DFT (r2SCAN) gives Tl3RbS2 in P-4m2 (at 0.5 GPa) a lattice constant a of 5.230 Å, a lattice constant c of 7.367 Å, a density of 6.285 g/cm³, a mean distance to the nearest neighbour of 3.191 Å and a mean distance from the Tl site to its 4 nearest neighbours of 3.191 Å.

Experiment gives InS (Pnnm) a = 4.451, b = 10.65, c = 3.946 Å (orthorhombic, single crystal, 275 K, single-crystal X-ray diffraction, on the paper's own axes) and a density of 5.18 g/cm³. DFT (r2SCAN) gives indium sulfide (InS) in No. 58 a lattice constant a of 4.707 Å, a lattice constant b of 10.66 Å, a lattice constant c of 3.964 Å, a density of 4.906 g/cm³ and a mean distance to the nearest neighbour of 2.524 Å.

DFT (r2SCAN) predicts that the Mo-Pd compound MoPd<sub>4</sub> in No. 166 (+0.75% biaxial strain in the (0001) plane) has a lattice constant a of 2.784 Å, a lattice constant c of 33.78 Å, a density of 11.46 g/cm³, a mean distance to the nearest neighbour of 2.747 Å, a shortest distance from Mo to its first shell of neighbours of 2.723 Å and a longest distance from Mo to its first shell of neighbours of 2.784 Å.

DFT (r2SCAN) predicts that MgLaSn in P63/mmc has a lattice constant a of 4.979 Å, a lattice constant c of 7.793 Å, a density of 5.596 g/cm³ and a mean distance to the nearest neighbour of 3.074 Å.

hybrid DFT (HSE06) predicts that silver bismuth fluoride (AgBiF<sub>4</sub>) in No. 141 (+0.8% biaxial strain in the (001) plane) has a lattice constant a of 5.814 Å, a lattice constant c of 11.10 Å, a density of 6.953 g/cm³, a mean distance to the nearest neighbour of 2.418 Å, a shortest distance from F to its first shell of neighbours of 2.386 Å and a longest distance from F to its first shell of neighbours of 2.907 Å.

DFT (r2SCAN) predicts that silver cadmium selenide (Ag<sub>2</sub>CdSe<sub>4</sub>) in No. 88 (at 4 GPa) (remark: doubtful: the cell's symmetry or starting geometry may have kept it from a lower structure) has a lattice constant a of 6.871 Å, a lattice constant c of 12.86 Å, a density of 7.048 g/cm³, a mean distance to the nearest neighbour of 2.525 Å, a shortest distance from Ag to its first shell of neighbours of 2.482 Å and a longest distance from Ag to its first shell of neighbours of 2.509 Å.

DFT (PBEsol) gives Pb<sub>3</sub>S<sub>2</sub>Se in No. 63 (remark: doubtful) a lattice constant a of 13.81 Å and a lattice constant b of 9.328 Å.

r²SCAN+D3(BJ) gives Pt<sub>3</sub>S<sub>3</sub>SeTe<sub>2</sub> in No. 156 (-2.4% biaxial strain in the (0001) plane) a lattice constant a of 3.668 Å, a lattice constant c of 15.94 Å, a density of 9.080 g/cm³, a mean distance to the nearest neighbour of 2.491 Å, a shortest distance from Te to its first shell of neighbours of 2.604 Å and a longest distance from Te to its first shell of neighbours of 2.611 Å.

hybrid DFT (HSE06) gives strontium lead telluride (SrPb<sub>5</sub>Te<sub>6</sub>) in No. 12 (at 1.5 GPa) a lattice constant a of 7.937 Å, a lattice constant b of 13.74 Å, a lattice constant c of 7.935 Å, a density of 7.687 g/cm³ and a mean distance to the nearest neighbour of 3.221 Å.

DFT (r2SCAN) gives BaNbO<sub>6</sub>Sb in No. 8 a lattice constant a of 10.06 Å, a lattice constant b of 3.951 Å, a lattice constant c of 7.886 Å, a density of 5.201 g/cm³, a mean distance to the nearest neighbour of 1.986 Å and a β of the conventional cell of 114.2 °.

hybrid DFT (HSE06) gives scandium gallium oxide (ScGaO<sub>3</sub>) in No. 54 a lattice constant a of 5.119 Å, a lattice constant b of 4.918 Å, a lattice constant c of 9.269 Å, a density of 4.630 g/cm³, a mean distance to the nearest neighbour of 1.863 Å and a mean distance from Sc to its 6 nearest neighbours of 2.155 Å.

DFT (r2SCAN) gives cesium lead iodide (CsPbI<sub>3</sub>) in No. 63 a lattice constant a of 4.781 Å, a lattice constant b of 15.84 Å, a lattice constant c of 12.40 Å, a density of 5.096 g/cm³ and a mean distance to the nearest neighbour of 3.374 Å.

DFT (r2SCAN) predicts that BMgN<sub>2</sub>Na in No. 119 has a lattice constant a of 4.081 Å, a lattice constant c of 8.853 Å, a density of 1.940 g/cm³, a mean distance to the nearest neighbour of 1.692 Å, a shortest distance from B to its first shell of neighbours of 1.340 Å and a longest distance from B to its first shell of neighbours of 1.340 Å.

hybrid DFT (HSE06) predicts that Cd5SSe3Te in R3m (at 2 GPa) has a lattice constant a of 4.309 Å, a lattice constant c of 52.92 Å, a density of 5.613 g/cm³, a mean distance to the nearest neighbour of 2.613 Å, a shortest distance from Cd to its first shell of neighbours of 2.511 Å and a longest distance from Cd to its first shell of neighbours of 2.792 Å.

DFT (r2SCAN) gives O<sub>2</sub>SSc<sub>2</sub> in No. 164 a lattice constant a of 3.541 Å, a lattice constant c of 6.268 Å, a density of 3.757 g/cm³, a mean distance to the nearest neighbour of 2.233 Å, a shortest distance from Sc to its first shell of neighbours of 2.112 Å and a longest distance from Sc to its first shell of neighbours of 2.154 Å.

DFT (r2SCAN) predicts that Hg5S4Se in R3m has a lattice constant a of 4.226 Å, a lattice constant c of 51.83 Å, a density of 7.521 g/cm³ and a mean distance to the nearest neighbour of 2.574 Å.